Heusler Co2NbAl(111) surface in Fm-3m, No. 225
functional: r²SCAN+rVV10
work function Φ: 4.61 eV

rhombohedral Co4GaSn3(2-1-13) surface in R3, No. 146
functional: DFT-r2SCAN
surface energy: 0.94 J/m^2

monoclinic NiRh2Se4 in C2/m, No. 12
functional: DFT-r2SCAN
cell volume per atom: 18.4 Å³ per atom
observed: volume = 17.75 Å³/atom (diffraction)

cubic Ca2RuH6 in Fm-3m, No. 225
functional: DFT-r2SCAN
cell volume per atom: 10.3 Å³ per atom